DFT results

Within r2SCAN, Ga2ZnSe2Te2 [P1, #1] is found to have a density of 5.333 g/cm³, a mean distance to the nearest neighbour of 2.497 Å, a lattice constant a of 5.761 Å, a lattice constant b of 5.834 Å, a lattice constant c of 6.967 Å and a mean distance from Se to its 3 nearest neighbours of 2.454 Å.
Within HSE06, TiNbSiGe [Pmm2] (remark: doubtful) is found to have a formation energy of -0.43 eV per atom.
GaLaLi2O4 [I-42m, #121] was studied in PBEsol, where its static dielectric constant equals 15.1.
monoclinic Ga2S3 [Cc] was studied in PBEsol, where its shear modulus (Hill average) equals 25.33 GPa, its Young's modulus (Hill average) equals 61.48 GPa, its Poisson's ratio (Hill average) equals 0.214, its longitudinal speed of sound in a polycrystal equals 4.344 km/s, its transverse speed of sound in a polycrystal equals 2.621 km/s and its elastic Debye temperature equals 311.6 K.
Within LDA, ordered K0.5Rb0.5CaAs0.5Sb0.5 [P4mm, #99] is found to have a lowest optical phonon at the zone centre (negative if imaginary) of 42.59 cm⁻¹.
Within PBEsol+SOC, AlTi3Co4 [Im-3m, #229] is found to have a density of states within about 0.2 eV of the Fermi level of 0.857 states/eV per atom, a largest spin moment on one atom of 0.638 μB and a largest orbital moment on one atom, in size of 0.021 μB.
Within LDA, PtRuW2 [I4/mmm, #139] is found to have a formation energy of -0.18 eV per atom.
Within r2SCAN, Ni4Mo [R-3m, #166] is found to have a density of 9.358 g/cm³, a mean distance to the nearest neighbour of 2.482 Å, a lattice constant a of 2.566 Å, a lattice constant c of 30.89 Å and a mean distance from the Ni site to its 12 nearest neighbours of 2.538 Å.
Within PET-OMat-S (machine-learned potential), GaNi2Zr3 [P4/mmm, #123] is found to have a formation energy of -0.41 eV per atom.
Within r2SCAN, ceria (CeO2) [Fm-3m] (+1% biaxial strain in the (001) plane) is found to have a computed smallest direct gap of 2.186 eV. As measured, unstrained CeO2 (cubic fluorite, Fm-3m) has a smallest direct gap of 3.27 eV (powder, UV-vis absorption).
VRbCl6 [R-3, #148] was studied in BEEF-vdW, where its computed smallest direct gap equals 0.979 eV.
mercury(II) cyanamide (HgCN2) [P21/c, #14] (-2.4% [001] uniaxial strain) was studied in HSE06, where its computed smallest direct gap equals 3.367 eV.
ordered MoS0.4Se1.2Te0.4 [P3m1, #156] (at the lattice parameters of Hf5S2Se6Te2) was studied in rVV10, where its largest spin moment on one atom equals 1.797 μB.
Within LDA, WTlLu5O12 [P1, #1] (remark: doubtful: it includes the strain energy of another functional's geometry) is found to have a formation energy of -3.30 eV per atom.
Within HSE06, ordered Ga0.25Al0.75As0.5P0.25Sb0.25 [Pm, #6] is found to have a highest zone-centre vibration of the computed cell of 413.1 cm⁻¹ and an energy of mixing from GaAl3As3Sb and GaAl3P3Sb in the Amm2 structure of 1.441 meV/atom.
Within HSE06, In3Ir2 [P-3m1, #164] (remark: without LO-TO splitting) is found to have a highest zone-center phonon of 198 cm⁻¹.